First-principles data

HSE run on Ba2FeVO6 (space group Pmm2), under biaxial strain of -4.5% in the (100) plane finished: calculated bandgap energy = 0.00 eV
LDA run on Pb2TiHfO6 (space group Pmm2), -2% biaxial strain in the (001) plane finished: unit-cell parameter a = 3.902 Å, b-axis length = 7.717 Å, c-axis length = 4.261 Å, D_calc = 9.535 g/cc, average distance from each atom to its closest neighbor = 2.016 Å, minimum first-shell distance around Ti = 1.767 Å
SevenNet-l3i5 (machine-learned potential) run on PbCaZrNbO6 (space group F-43m) finished: formation energy per atom = -2.50 eV atom⁻¹
PBE+D3(BJ) run on InTaSe4 (space group P-6m2), at 2 GPa finished: electronic DOS in a window of about ±0.2 eV centered on the Fermi energy = 0.807 states/eV per atom
PBE+U run on Gd2La5Pt16 (space group I-42m) finished: V/N = 20.7 A^3/atom
GGA-PBEsol run on ordered Hf0.5Zr0.25Ti0.25N (space group P2/m), under biaxial strain of +2% in the (100) plane finished: electronic DOS in a window of about ±0.2 eV centered on the Fermi energy = 0.357 states/eV per atom, mean in-plane normal stress in the tension-positive convention = 9.569 GPa
MACE-MPA-0 (machine-learned potential) run on SnGe6Pb (space group Pm), +1% biaxial strain in the (100) plane finished: V/N = 27.2 A^3/atom
HSE run on ScTaO4 (space group P-4m2) finished: calculated bandgap energy = 4.07 eV
LAK run on WO3 (space group Pm-3m) (remark: doubtful: it includes the strain energy of another functional's geometry) finished: relative energy E_rel (reference: Im-3 structure) = 0.28 meV atom⁻¹
HSEsol run on gallium(III) nitride (space group Fm-3m), at the lattice parameters of AlN finished: calculated minimum direct energy gap = 6.208 eV [experiment: unstrained GaN (2H, P63mc): band gap = 3.44 eV (direct)]
GGA-PBEsol run on Nb3AlC2 (space group P6_3/mmc), under biaxial strain of -2% in the (0001) plane finished: calculated bandgap energy = 0.00 eV
LAK run on CSi7 (space group Amm2), at 1.5 gigapascals finished: calculated bandgap energy = 0.00 eV
GGA-PBE run on Sn2HfGeN4 (space group Cm) finished: conduction-band effective mass = 0.52 m_0
r2SCAN+rVV10 run on ordered CdSe0.25Te0.75 (space group Pmm2), under biaxial strain of -1.5% in the (100) plane finished: hole eff. mass (directional harmonic avg.) = 0.219 m_0
GGA-PBEsol run on argutite (germanium oxide), ε_[001] = -3.6%, uniaxial finished: V/N = 9.3 A^3/atom [experiment: unstrained GeO2 (P42/mnm): volume = 9.20 Å³/atom (diffraction)]
GGA-PBEsol run on potassium bismuth disulfide (space group R-3m) finished: V/N = 27.0 A^3/atom [experiment: volume = 27.18 Å³/atom (293 K, diffraction)]